Simulation summary

NiCo2Ir2ZnGa2 (P4mm) by r²SCAN -> formation energy -0.20 eV/atom
ordered PbHgS₁.₅Te₀.₅ (R3m) by r²SCAN -> volume 32.5 Å³/atom
Cs2KVBr6 (Fm-3m), on the lattice of Cs2KVCl6 by MS2 -> spin polarisation near the Fermi level 100 %, largest spin moment on one atom 1.886 μB
CsIrS2 (P63/mmc) by PET-OMat-S (machine-learned potential) -> shear modulus (Hill average) 33.98 GPa, Young's modulus (Hill average) 86.19 GPa, elastic constant C11 135.8 GPa, elastic constant C12 45.95 GPa, elastic constant C13 36.44 GPa, elastic constant C33 74.88 GPa
BaGe₂ (P6/mmm), fixed BaSi₂ cell by HSE -> density of states within about 0.2 eV of the Fermi level 0.504 states/eV per atom, mean Fermi velocity 7.384 10⁵ m/s
ZnGa₂SnO₆ (R3) by HSE06+BSE -> reflectance at 589 nm 12.58 %, refractive index at 589 nm 2.099
BaBiO₃ (Pm3̄m) by GGA-PBEsol -> volume 16.5 Å³/atom; vs experiment: BaBiO3 (C2/m): volume 16.51 Å³/atom (diffraction)
Zr2RuGe2 (P4/mbm), -1% uniaxial strain along [110] by HSE -> density of states within about 0.2 eV of the Fermi level 0.230 states/eV per atom, energy relative to the unstrained cell 1.593 meV/atom, uniaxial stress, positive in tension -2.937 GPa
Cs2NaYbI6 (Fm-3m) by SevenNet-0 (machine-learned potential) (remark: without LO-TO splitting) -> highest zone-center phonon frequency 114 cm-1
C₁₄H₁₀ (P2₁) by r2SCAN+rVV10 (remark: doubtful) -> mean electron effective mass 3.06 m_e
Cs2Cd2SbBi (P4mm) by revTPSS -> volume 37.7 Å³/atom
ICl₃ (P1̄), at p = 1 GPa by HSE06+D3 -> longest distance from I to its first shell of neighbours 2.350 Å, change in volume -11.66 %
LiY₂Cu₂ (P4/mbm), at p = 2 GPa by r²SCAN -> change in volume -3.288 %
Fe₅PtCoNi₃ (P4mm) by GGA-PBEsol -> density of states within about 0.2 eV of the Fermi level 0.860 states/eV per atom, spin polarisation near the Fermi level -49.32 %, largest spin moment on one atom 2.673 μB
Tm3PbC (Pm-3m) by r²SCAN -> net magnetic moment 1.01 μB/atom
Cr6Al2GaB6 (C2/m), +3% biaxial strain in the (100) plane, other dimensions held by r²SCAN -> mean distance to the nearest neighbour 2.037 Å, shortest distance from Al to its first shell of neighbours 2.325 Å, longest distance from Al to its first shell of neighbours 2.325 Å